Simulation summary

| Crystal | Symmetry | System | experiment | Functional | Result |
|---|---|---|---|---|---|
| cubic BaO3Sn | - | +1% uniaxial strain along [001] | BaO3Sn (Pm-3m): electron mass = 0.4 m_e (film, 298 K, La-doped, epitaxial on (001) SrTiO3, from thermopower vs carrier density) | PBEsol | conduction-band effective mass 0.15 m0 |
| Ti3NbO8 | P2/m | +1.5% biaxial strain in the (100) plane | - | rVV10 | atomic volume 11.2 Å³/atom |
| alpha-Ti | - | - | shear modulus = 44.8 GPa (polycrystal, annealed), Young's modulus = 110 GPa (approximate), Poisson's ratio = 0.34 (>99% purity), longitudinal speed of sound = 6.07 km/s (polycrystal, 295 K), transverse speed of sound = 3.12 km/s (commercially pure) | SevenNet-0 (machine-learned potential) | arithmetic mean of the Voigt and Reuss shear moduli 8.89 GPa; Young's modulus (Voigt–Reuss–Hill average) 25.89 GPa; total energy with respect to the face-centered cubic phase -0.63 meV/atom; Poisson's ratio (Voigt–Reuss–Hill average) 0.456; longitudinal sound speed in the polycrystalline material 4.925 km/s; transverse elastic wave velocity in the polycrystal 1.395 km/s |
| GeO6Si2 | C222 | +1% uniaxial strain along [100] | - | r²SCAN | atomic volume 14.5 Å³/atom |
| anatase (O2Ti) | - | +1.5% shear strain between [110] and [001] | unstrained O2Ti (anatase, I41/amd): band gap = 3.2 eV | GW (G0W0@PBE) | calculated energy band gap 3.59 eV |
| In4SbBi3 | Pmma | Pmma order with 50% unlike pairs | - | PBE | crystallographic density D_x 8.157 g/cm^3; ⟨d_NN⟩ 3.119 Å; lattice parameter a 7.019 Å; b-axis length 7.018 Å; c 9.984 Å |
| MgO | Fm-3m | +1.5% uniaxial strain along [110] | unstrained MgO (Fm-3m): volume = 9.35 Å³/atom (300 K, diffraction) | CHGNet 0.3.0 (machine-learned potential) | atomic volume 9.7 Å³/atom |
| IrCuAl2 | P4/mmm | at 4 GPa | - | LAK | atomic volume 13.1 Å³/atom |